Simulation summary

compound  symmetry  theory  remark  calculated energy gap [eV]  measured
SrCaTi2Ge2O10  P21  HSE  -  4.47  -
CaGd2Te4  C2/m  HSE  -  1.67  -
NdB  Cmcm  r²SCAN  4f levels left out  0.00  -
NaYMo2O8  I-4  HSE  -  4.66  -
Rb2BaO2  P-3m1  HSE  -  2.41  -
CdGa4Sb4Se  R3m  HSE06+D3  -  0.95  -
chalcopyrite LiAlTe2  -  HSE06+D3  -  2.94  -
Ca4Ni2RuC5  C2  r²SCAN  -  0.00  -
Ag2W2O7  P-1  HSE  -  3.69  -
AgCd2InS4  Pmn21  HSE  -  1.87  -
MgHgSi2As4  I-4  HSE  -  1.49  -
NiIn4Sn4  Cmmm  r2SCAN+rVV10  -  0.00  -
Ag2SiO3  Cmc21  HSE  -  2.05  -
BaSr3Ti4O12  P4/mmm  HSE  -  3.31  Ba0.25Sr0.75TiO3 (alloy, Pm-3m): band gap = 3.4 eV (film, UV-vis spectrophotometry)
ordered GeSe0.25S0.75  P-1  DD-r2SCANH with spin-orbit coupling  -  1.66  -
In3AsSe6  P-1  HSE  -  1.41  -
Au3PSe2S2  Pmn21  HSE  -  1.46  -
1:2 ordered perovskite Ba3MgTa2O9  -  DD-r2SCANH with spin-orbit coupling  -  5.75  -
Cu2CdSiTeS3  Cm  DD-r2SCANH with spin-orbit coupling  -  1.83  -
Ti2SiO6  P-31m  B3LYP  -  3.07  -
NiHfCl6  P-31c  HSE  -  4.59  -
tialite (Al2TiO5)  -  HSE  -  4.75  -
SnVO4  Cmmm  HSE  -  2.74  -
CoSnF6  R-3  HSE  -  4.10  -
Na3SbO4  P2/c  HSE  -  4.15  -
Sb2O(SO4)2  P41212  HSE  -  5.66  -
BaCu2Te2  Pnma  r²SCAN  -  0.81  -
Sr2AlNbO6  Fm-3m  r2SCANh  -  4.37  -
Ca3In2O6  Pmc21  HSE  -  3.84  -
Rb2HgSnTe4  I-42m  HSEsol  -  1.27  -
Cd6In  P4/mmm  r²SCAN  -  0.00  -
wurtzite-stannite Cu2ZnGeS4  Pmn21  r²SCAN  -  0.91  band gap = 2.0 eV (orthorhombic)